Computed values

According to r²SCAN, Th4CoPd14In (space group C2/m) has an incompressibility of 145 GPa.
According to r²SCAN, niobium dioxyfluoride (space group Im-3) has an incompressibility of 62 GPa. When NbO2F (alloy, Pm-3m) is measured, the bulk modulus is 24.8 GPa (synchrotron X-ray diffraction in a diamond anvil cell).
According to r²SCAN+rVV10, LiFeSe2 (space group I-42d) has an incompressibility of 39 GPa.
At the r²SCAN+rVV10 level, P3O7 (space group Pnma) shows an incompressibility of 45 GPa.
According to r²SCAN, FeCoCu2Be3 (space group I4mm) has an incompressibility of 163 GPa.
At the r²SCAN level, Co2Ni4Si3 (space group Pnma) shows an incompressibility of 224 GPa.
According to r²SCAN+U, orthorhombic lithium iron(III) oxide (space group Pmmn) has an incompressibility of 136 GPa. When LiFeO2 (disordered rock salt, Fm-3m) is measured, the bulk modulus is 152.8 GPa (300 K, synchrotron powder XRD).
According to r²SCAN, Ti3N (space group P6_222) has an incompressibility of 169 GPa.
According to r²SCAN, Mn2CoGe (space group I-4m2) has an incompressibility of 126 GPa.
At the r²SCAN level, B2 TiCo (space group Pm-3m) (spin polarisation off) shows an incompressibility of 195 GPa. Experimentally, TiCo (Pm-3m) has a bulk modulus of 154 GPa.
At the r²SCAN level, rhombohedral chromium(III) sulfide (space group R-3) shows an incompressibility of 74 GPa.
At the r²SCAN level, NiPd (space group R-3m) shows an incompressibility of 185 GPa.
At the r²SCAN level, FeIr5 (space group Cmmm) shows an incompressibility of 326 GPa.
According to r²SCAN, VMn3Pd2 (space group Cmmm) has an incompressibility of 129 GPa.
At the r²SCAN level, Mn2NbAl (space group Fm-3m) shows an incompressibility of 101 GPa.
At the r²SCAN+U level, BaLaFe3O7 (space group Cmm2) shows an incompressibility of 91 GPa.
At the r²SCAN level, YBi2OsO7 (space group Amm2) shows an incompressibility of 143 GPa.
At the r²SCAN level, WPt3 (space group Pm-3m) shows an incompressibility of 289 GPa.
At the r²SCAN+U level, LiYCu2As2 (space group P-3m1) shows an incompressibility of 86 GPa.
At the r²SCAN level, MgMn2N2 (space group C2/m) shows an incompressibility of 124 GPa.
At the r²SCAN level, ScIrZnGa (space group Pmn21) shows an incompressibility of 140 GPa.
According to r²SCAN+U, Li2GaMoO4 (space group P2/c) has an incompressibility of 121 GPa.
At the r²SCAN+U level, zinc manganite (space group I4_1/amd) shows an incompressibility of 157 GPa. Experimentally, ZnMn2O4 (I41/amd) has a bulk modulus of 197 GPa (powder, high-pressure X-ray diffraction).
According to GGA-PBEsol, In2HfTi2Mo4S14 (space group P312) has an incompressibility of 27 GPa.